Q: What does r2SCAN give for the (010) surface of Ba2BiInS5 (Cmc21)?
A: The VBM depth below vacuum is 5.79 eV.

Task: estimate the r2SCANh result for ordered In0.125Al0.875N (Cm, #8).
Answer: atomic volume 10.9 A^3/atom

Task: estimate the r2SCAN result for the (20-1) surface of CuGeSiP3 (Cm).
Answer: surface energy σ 0.83 J/m2

Task: estimate the r2SCAN+rVV10 result for the (131) surface of SrLa5Bi6 (C2/m, #12).
Answer: work function φ 4.31 eV

Task: estimate the Meep, on r2SCAN+U with the gap of HSE06 result for Ca2NiTeO6 (P21/c).
Answer: extinction ratio of the wire-grid polarizer at 248 nm 3.8 dB and wire grid polariser transmission at 248 nm 87 %

Task: estimate the r2SCANh result for HfSnO4 (P2/c, #13).
Answer: static k value 15.5

Task: estimate the r2SCAN+U, with PBEsol+U's ε∞ result for delafossite CuFeO2 (R-3m).
Answer: highest Γ-point phonon frequency including LO–TO splitting 684 cm^-1

Task: estimate the r2SCAN+rVV10 result for Ta3Te4 (P63/m, #176).
Answer: degree of current spin polarization (negative when minority-spin dominated) 0.00 %, r.m.s. velocity on the Fermi surface 2.94 10⁵ m/s, smallest principal value of the plasma frequency tensor 0.63 eV, resistivity × mean free path (ρλ) 40.9 10⁻¹⁶ Ω m², minimum ρλ over the transport axes 15.0 10⁻¹⁶ Ω m² and resistivity–mean free path product along the least favorable axis 306.5 10⁻¹⁶ Ω m²

Task: estimate the r2SCAN result for the (211) surface of HfTaTc2 (Fm-3m, #225).
Answer: work function φ 3.88 eV

Q: What does r2SCAN give for the (010) surface of Na2ZnGeO4 (Pc, #7)?
A: The VBM depth below vacuum is 5.66 eV.

Q: What does r2SCAN, from the Fermi surface give for Ti2VPd (Fm-3m, #225)?
A: The ⟨ω_p⟩ is 3.32 eV.

Task: estimate the r2SCAN+rVV10 result for the (100) surface of InGaBi2 (I-42d).
Answer: surface energy σ 0.55 J/m2

Task: estimate the r2SCAN result for Zr3O3N2 (Cmcm, #63).
Answer: modulus of rigidity 74 GPa and Young's modulus 196 GPa

Task: estimate the r2SCAN0 result for Tl3F5 (Pnma, #62).
Answer: computed E_gap 4.37 eV

Task: estimate the r2SCAN+rVV10 result for two-layer pseudowollastonite (calcium metasilicate) (C2/c, #15).
Answer: atomic volume 13.0 A^3/atom
Experiment gives it a volume of 13.27 Å³/atom (diffraction).

Q: What does r2SCAN+rVV10 give for the (150) surface of RaMnS2 (Cmcm, #63) (no spin)?
A: The surface energy σ is 0.65 J/m2.

Task: estimate the r2SCAN+U result for Li2Mn3(BO3)3 (P1, #1).
Answer: atomic volume 10.4 A^3/atom

Q: What does r2SCAN give for the (112) surface of LaAgSb2 (P4/nmm)?
A: The surface energy σ is 0.75 J/m2.

Task: estimate the r2SCAN, from the optical spectrum result for HoMnAl (Imma).
Answer: intraband plasma frequency 3.75 eV

Task: estimate the Boltzmann equation in r2SCAN+rVV10, with Zn's mass set to 46.7 result for ordered Mg0.8Zn0.2S (R3m, #160) (temperature: 300, mass of: Zn, mass: 46.7).
Answer: coherence fraction κ_C/(κ_P + κ_C) at 300 K from r2SCAN BTE calculations with one element's mass modified 1.11 %, four-phonon scattering fraction for heat-carrying modes at 300 K from the Boltzmann transport equation with r2SCAN and an altered atomic mass for one element 11.0 %, phonon mean free path at 50% cumulative lattice thermal conductivity at 300 K (BTE, r2SCAN, one element's mass changed) 60.5 nm, r2SCAN phonon thermal conductivity in the a direction at 300 K from Boltzmann transport theory with one element's mass artificially altered 22.74 W/m·K, phonon thermal conductivity along the b axis at T = 300 K from r²SCAN Boltzmann transport calculations with the mass of one atomic species modified 22.74 W/m·K and r²SCAN Boltzmann transport lattice thermal conductivity κ_lat along c at 300 K with an artificial mass for one element 15.44 W/m·K

Task: estimate the r2SCAN result for the (100) surface of Sc4GeS2 (I4/mmm, #139).
Answer: surface energy σ 0.76 J/m2

Q: What does HSE06 give for Zn2Ge3O8 (P4332, #212) (temperature: 300)?
A: The maximum directional lattice thermal conductivity κ_lat at T = 300 K (BTE with HSE06 force constants) is 11.87 W/m·K, the mean phonon thermal conductivity κ_ph at 300 K for isotopically pure material (Boltzmann transport, HSE06) is 12.02 W/m·K, the fraction of the scattering of heat-carrying phonons arising from four-phonon (4ph) processes in an HSE06 Boltzmann transport calculation at 300 K is 2.6 %, the phonon mean-free-path at a normalised accumulated thermal conductivity of 0.5 at 300 K (Peierls–Boltzmann equation, HSE06) is 147.3 nm, the lattice thermal conductivity along the a axis at 300 K from the Boltzmann transport equation with HSE06 is 11.87 W/m·K and the HSE06 phonon thermal conductivity in the b direction at 300 K from Boltzmann transport theory is 11.87 W/m·K.

Task: estimate the r2SCAN result for YRhGa3Ge (I4/mmm, #139) (no spin).
Answer: atomic volume 18.9 A^3/atom

Q: What does r2SCAN give for the (310) surface of Mn3Pd7 (C2/m, #12)?
A: The surface energy σ is 1.69 J/m2.

Task: estimate the derived from AMSET without the carriers' screening of phonons (r2SCAN's bands fitted to HSE06's, with spin-orbit coupling), and from the phonons' Boltzmann equation (r2SCAN) result for zincospiroffite (Zn2Te3O8).
Answer: n-type zT_max at 900 K with κ_lat extrapolated from 300 K 0.223

Q: What does r2SCAN give for the (116) surface of In2GaP3 (I-4m2, #119)?
A: The surface energy σ is 0.74 J/m2.

Task: estimate the r2SCAN+rVV10 result for Y3InTe2 (Immm, #71) (remark: without scattering by electrons; metallic, and in good metals electrons carry most of the heat; the lattice part leaves out scattering by electrons, so may be too high).
Answer: aa component of the lattice thermal conductivity tensor at 300 K (BTE with r2SCAN force constants) 13.96 W/m·K, b-axis κ_l at T = 300 K obtained by solving the BTE with the r²SCAN functional 23.02 W/m·K, κ_L along c at 300 K (r2SCAN-BTE) 13.94 W/m·K, directionally averaged lattice thermal conductivity κ_l at 300 K for a monoisotopic composition (Peierls–Boltzmann equation, r2SCAN) 17.31 W/m·K and κ_L along the highest-κ direction at 300 K (r2SCAN, BTE) 23.02 W/m·K

Q: What does TASK give for Ca4HfN4 (P-1, #2)?
A: The computed E_gap is 2.72 eV.

Q: What does r2SCAN give for the (110) surface of NiIr3 (I4/mmm)?
A: The surface energy σ is 2.76 J/m2.

Q: What does HSE06 give for Mg4Mo2O9 (C2/c, #15)?
A: The static k value is 14.2.

Q: What does r2SCAN give for Mn3As (Cmcm, #63)?
A: The site magnetic moment (max.) is 3.60 μB, the J_s is 0.00 T, the magnitude of the spin polarization at the Fermi level is 0.00 % and the energy by which FM order is favored over the best competing order is -93 meV per magnetic atom.

Q: What does r2SCAN+rVV10 give for TlCrSnS4 (Pm, #6)?
A: The Λ_50 at 300 K (phonon BTE, r2SCAN) is 11.9 nm and the r2SCAN BTE 4ph share of heat-carrying phonon scattering at T = 300 K is 11.5 %.